Within rVV10, C6N6O3 [P21] is found to have a theoretical band gap of 2.54 eV.

K2S3 [Cmc21] (+1.6% uniaxial strain along [100]) was studied in evGW0@r2SCAN, where its theoretical band gap equals 3.43 eV.

Pd₂PtSe₆ [C2/m] was studied in HSE06, where its theoretical band gap equals 0.00 eV.

MoTaV₄Zr₂Ge₄ [I4mm] (on the lattice of Zr2Ti4TaMoGe4) was studied in r2SCAN, where its theoretical band gap equals 0.00 eV.

Cu2SnS2Te [Imm2] was studied in PBEsol+D3(BJ)-ATM, where its theoretical band gap equals 0.00 eV.

Within TM, InNiSr [Pnma] (on the lattice of SrPtIn) is found to have a theoretical band gap of 0.00 eV.

Within HSE06+D3, ZrAs₂O₆F₂ [P-3m1] is found to have a theoretical band gap of 5.87 eV.

Within r2SCAN, Ni₆Sc₄SiGe [P-3m1] (+0.8% uniaxial strain along [11-20]) is found to have a theoretical band gap of 0.00 eV.

Within TM, Al₃Ir₂ [I4/mmm] (on the lattice of Co2Al3) is found to have a theoretical band gap of 0.00 eV.

Within r2SCAN+rVV10, Sn₃In₂Pd₃ [R-3m] is found to have a theoretical band gap of 0.00 eV.

Within DD-r2SCANH, NbTlNa₂O₄ [I-42m] is found to have a theoretical band gap of 5.61 eV.

Within PBEsol, CuZn₃Fe₄V₄ [I4mm] is found to have a theoretical band gap of 0.00 eV.

AuPbF₅ [P-1] was studied in HSE06, where its theoretical band gap equals 2.30 eV.

Within r2SCAN+SOC, Li₁₀GeP₂S₁₂ [P4₂mc] is found to have a theoretical band gap of 2.45 eV.

Cd5Hg3Se6Te2 [R3m] (-0.75% uniaxial strain along [1-100]) was studied in vdW-DF-cx, where its theoretical band gap equals 0.00 eV.

Zr₆N₆TeS₂ [P-31m] was studied in HSE06, where its theoretical band gap equals 1.09 eV.

MgCaRb₂Sb₂ [I4mm] was studied in PBEsol, where its theoretical band gap equals 1.32 eV.

Within mBJ, Mg₂Pb₃S₅ [C2/m] is found to have a theoretical band gap of 1.70 eV.

Within mBEEF, Al3Sb2As [Cmcm] is found to have a theoretical band gap of 0.00 eV.

Within PBEsol, Mg₈SeTe₇ [Fmm2] (+0.75% biaxial strain in the (100) plane) is found to have a theoretical band gap of 2.13 eV.

YTlSeTe [P-6m2] was studied in HSE06, where its theoretical band gap equals 1.43 eV.

Within HSE06, Ag₅F₄I [I4/m] (+1.5% biaxial strain in the (001) plane) is found to have a theoretical band gap of 1.71 eV.

Within PBEsol+D3(BJ), Al₂PAs [P-4m2] is found to have a theoretical band gap of 1.07 eV.

ReCuPb₂O₆ [Fm-3m] was studied in PBEsol, where its theoretical band gap equals 0.00 eV.

Co₃Rh [Imm2] was studied in PBEsol+DMFT, where its theoretical band gap equals 0.00 eV.

When unstrained IrTi (phase not stated) is measured, the band gap is 0 eV (a metal, no gap). Within vdW-DF-cx, IrTi [P4/mmm] (-2.4% uniaxial strain along [001], other dimensions held) is found to have a theoretical band gap of 0.00 eV.

Within PBEsol, UBi2O6 [P-3m1] (+1% biaxial strain in the (0001) plane) is found to have a theoretical band gap of 1.37 eV.

Within HSE06, MnMgTeO₆ [P312] (at 8 GPa) (remark: not the ground state) is found to have a theoretical band gap of 3.74 eV.

In the lab, SnCl2 (Pnma) shows a band gap of 3.9 eV (300 K, diffuse reflectance). Within HSE06, SnCl₂ [P6₃mc] is found to have a theoretical band gap of 3.18 eV.

Within LDA, GaIn₃As₃P [P4/mmm] (-2.4% biaxial strain in the (001) plane) is found to have a theoretical band gap of 0.00 eV.

Within vdW-DF-cx, C₄H₁₂Al₂B₁₂Cl₁₂ [P2₁/c] (at 2 GPa) is found to have a theoretical band gap of 3.08 eV.

Al₂SnGeP₄ [Amm2] (Amm2 order with 100% unlike pairs) was studied in LDA, where its theoretical band gap equals 0.00 eV.